First-principles data

We ran DFT-r2SCAN on NaGaSb (space group C2/m) (remark: doubtful: the gap is so narrow that the bands may be crossed or inverted) and found that its computed smallest direct gap is 0.273 eV.
We ran DFT (LDA) on Sr₃Ga₂O₆ (space group R3̄c) and found that its computed smallest direct gap is 2.383 eV.
When InF₃ (space group R3̄c) (under biaxial strain of -3% in the (0001) plane, other dimensions fixed) is calculated with DFT-PBEsol, the computed smallest direct gap is 4.285 eV. As measured, unstrained InF3 (R-3c) has a band gap of 8.2 eV.
When C₂₆H₁₆O₂ (space group P2₁/c) is calculated with DFT (LDA), the computed smallest direct gap is 1.920 eV.
We ran HSE12 on Ga₄NP₂As (space group Cm) ([001] axis strained uniaxially by +3%) and found that its computed smallest direct gap is 0.476 eV.
When CdAlAsTe (space group R3m) (with the lattice vectors of CdAlSbTe) is calculated with DFT-HSE06, the computed smallest direct gap is 0.452 eV.
We ran DD-r²SCANH on SrZnC2O6 (space group R-3) and found that its computed smallest direct gap is 9.047 eV.
We ran B1WC on CSe₂ (space group Pnma) (external pressure of 2 GPa) and found that its computed smallest direct gap is 2.819 eV.
We ran DFT-r2SCAN on SnZrO3 (space group Amm2) (+1% biaxial strain in the (010) plane) and found that its computed smallest direct gap is 2.847 eV.
We ran r²SCAN+D3(BJ) on C₁₄H₄I₆N₄ (space group P1̄) and found that its computed smallest direct gap is 1.557 eV.
We ran B3PW91 on BaSnSb₂O₈ (space group C2/m) and found that its computed smallest direct gap is 3.970 eV.
When Na₂ThAs₂ (space group P3̄m1) is calculated with DFT-HSE06, the computed smallest direct gap is 2.087 eV, the GH is 29.78 GPa, the VRH Young's modulus is 73.43 GPa, the C11 is 100.1 GPa, the C12 is 29.54 GPa and the C13 is 26.51 GPa.
We ran SOGGA11 on Cd3MgS2Se2 (space group Cmmm) (+0.5% uniaxial strain along [010]) and found that its computed smallest direct gap is 0.287 eV.
When Pb3ZnS4 (space group P-43m) is calculated with DFT-HSE06, the computed smallest direct gap is 1.917 eV and the median energy of optical excitations is 5.296 eV.
We ran PBE0 on ordered AuIn₀.₅Ga₀.₅S₂ (space group I4̄2m) and found that its computed smallest direct gap is 1.108 eV.
When YAB (YAl₃B₄O₁₂) (external pressure of 12 GPa) is calculated with HLE17, the computed smallest direct gap is 6.452 eV. Measurements on YAl3B4O12 (R32) at ambient pressure find an optical gap of 7.29 eV (vacuum-ultraviolet transmission cutoff).
We ran DFT-HSE06 on Ca₂ScBiO₆ (space group Fm3̄m) and found that its computed smallest direct gap is 4.179 eV and its harmonic average of the effective mass of holes over crystal directions is 1.158 m₀.
When C₁₈H₁₄O₂Se₂ (space group P1̄) is calculated with DD-r²SCANH (remark: doubtful: the k-mesh, or the interpolation on it, may be too coarse), the computed smallest direct gap is 1.613 eV.
When Mg₂TiO₄ (space group Imma) (external pressure of 16 GPa) is calculated with HSE12, the computed smallest direct gap is 5.775 eV.
When NaAlSe₂ (space group I4/mcm) is calculated with DD-r²SCANH, the computed smallest direct gap is 4.307 eV.
When LuAgMo₂O₈ (space group P3̄m1) (external pressure of 10 GPa) is calculated with DFT-HSE06, the computed smallest direct gap is 4.505 eV. Measurements on LuAgMo2O8 (scheelite-type, I41/a) at ambient pressure find a band gap of 3.08 eV.
When NaAlTe₂ (space group I4̄2d) (with the lattice vectors of AgAlTe₂) is calculated with MN12-SX, the computed smallest direct gap is 3.257 eV.
We ran SCAN0 on PbSnMgTe₃ (space group Imm2) (biaxial ε∥ = +2%, (100) plane) and found that its computed smallest direct gap is 1.822 eV.
We ran DFT (LDA) on C2N2Te2 (space group P212121) and found that its computed smallest direct gap is 2.161 eV.